According to DFT (PBE), geikielite (magnesium titanate) (#148) ((0001) in-plane biaxial strain of +1%) has a calculated smallest direct gap of 3.525 eV. Experimentally, unstrained MgTiO3 (R-3) has a band gap of 3.7 eV (298 K).
At the HSE06@PBE level, CaSrNF (#160) ((0001) in-plane biaxial strain of +1%) shows a calculated E_gap of 2.9 eV.
According to DFT (LDA), fluorite titanium dioxide has a me* of 0.64 m_e. As measured, TiO2 (anatase, I41/amd) has an electron mass of 1 m_e (smallest effective mass, slightly oxygen-deficient).
At the DFT (r2SCAN) level, GeC₅ (#156) ((0001) in-plane biaxial strain of -1.2%) shows a me* of 0.43 m_e.
At the DFT (PBEsol) level, Cs4SeS4 (P-43m) (+4.5% biaxial strain in the (111) plane, other dimensions held) shows a mean nearest-neighbour distance of 2.886 Å, a shortest Cs–X distance (X in the first shell) of 3.466 Å and a distance from Cs to its farthest first-shell neighbor of 3.897 Å.
At the DFT (PBEsol) level, B20 cobalt monosilicide (#198) shows an incompressibility of 242 GPa. Experiment gives it a bulk modulus of 207 GPa.
According to DFT (PBE), a two-dimensional crystal of CdMgCl₄ (+0.8% in-plane biaxial strain) has an electron affinity χ of 3.8 eV.
At the DFT (r2SCAN) level, CaLaV₂O₆ (#4) shows a largest local magnetic moment (spin contribution) of 1.490 μB.
According to PET-OMat-S (machine-learned potential), Ti4Nb4Si5Ge3 (Pm) has an incompressibility of 132 GPa.
According to rigid-ion Morse (force field), BST50 (#38) (remark: doubtful) has a volume of 12 Å3/atom.
At the DFT (PBEsol) level, MgZnSe₂ (#160) (at a pressure of 4.5 GPa) shows a static k value of 8.
According to DFT (r2SCAN), HfTiSiGe (Pm) has a mean density of states in a window of roughly ±0.2 eV centred on EF of 0.313 states/eV per atom.